Calculated properties

| Compound | Symmetry | System | Functional | Remark | top zone-centre optical mode [1/cm] | experiment |
|---|---|---|---|---|---|---|
| In$_{2}$PN | No. 115 | - | DFT-LDA | without LO-TO splitting | 443 | - |
| ScTaH$_{2}$ | No. 47 | - | PET-OMat-S (machine-learned potential) | without LO-TO splitting | 1487 | - |
| AgBiCl$_{4}$ | - | sheet | GGA-PBEsol | without LO-TO splitting | 240 | - |
| hexagonal ZnS | - | - | r2SCAN+D4 | without LO-TO splitting | 345 | ZnS (F-43m): highest zone-centre phonon = 277.5 cm⁻¹ (16 K, Raman scattering) |
| Al2PAs | P-4m2 | +4.5% shear strain between [001] and [110] | GGA-PBE | without LO-TO splitting | 431 | - |
| HfWO5 | I4mm | - | PET-MAD-S 1.6 (machine-learned potential) | without LO-TO splitting | 1036 | - |
| ordered PbSe$_{0.75}$S$_{0.25}$ | No. 221 | - | GGA-PBEsol | without LO-TO splitting | 101 | - |
| Al$_{3}$P$_{2}$As | No. 156 | uniaxial [0001] strain of -3.6%, laterally clamped | GGA-PBE | without LO-TO splitting | 451 | - |
| ScLuO$_{3}$ | No. 164 | - | GGA-PBEsol | without LO-TO splitting | 585 | - |
| Ga$_{2}$AlAs$_{3}$ | No. 44 | - | revPBE | without LO-TO splitting | 342 | - |
| Au$_{3}$In$_{2}$Sn | No. 12 | - | PET-OMat-S (machine-learned potential) | without LO-TO splitting | 147 | - |
| ordered Cd$_{0.875}$Hg$_{0.125}$Se$_{0.75}$Te$_{0.25}$ | No. 38 | - | PET-OMAD-S (machine-learned potential) | without LO-TO splitting | 187 | - |
| GeBiSbTe4 | - | sheet | PET-OMAD-S (machine-learned potential) | without LO-TO splitting | 176 | - |
| ZrSi | No. 65 | - | GGA-PBEsol | without LO-TO splitting | 331 | - |
| Ba$_{2}$BiPbS$_{6}$ | No. 12 | - | SevenNet-l3i5 (machine-learned potential) | without LO-TO splitting | 255 | - |
| ordered In$_{0.5}$Ga$_{0.5}$P$_{0.75}$Sb$_{0.25}$ | No. 8 | - | SevenNet-l3i5 (machine-learned potential) | without LO-TO splitting | 323 | - |
| CdZnSSe | P3m1 | +2.4% biaxial strain in the (0001) plane | Stillinger-Weber (force field) | without LO-TO splitting | 416 | - |
| ordered Hg$_{0.25}$Cd$_{0.75}$S$_{0.75}$Se$_{0.25}$ | No. 156 | - | optB88-vdW | without LO-TO splitting | 275 | - |
| ordered Ge$_{0.5}$Si$_{0.5}$O$_{2}$ | No. 82 | - | GGA-PBE | without LO-TO splitting | 981 | - |
| zinc blende GaBi | - | - | GGA-PBE | without LO-TO splitting | 169 | - |
| Pb$_{2}$SnTiO$_{6}$ | No. 25 | - | GGA-PBE | without LO-TO splitting | 772 | - |
| CaPbO$_{3}$ | No. 140 | - | MACE-MPA-0 (machine-learned potential) | without LO-TO splitting | 682 | - |
| ordered YSc$_{0.5}$In$_{0.5}$N$_{2}$ | No. 119 | - | GGA-PBE | without LO-TO splitting | 464 | - |
| ordered GaAs$_{0.5}$Sb$_{0.5}$ | No. 156 | - | PET-MAD-S 1.6 (machine-learned potential) | without LO-TO splitting | 253 | - |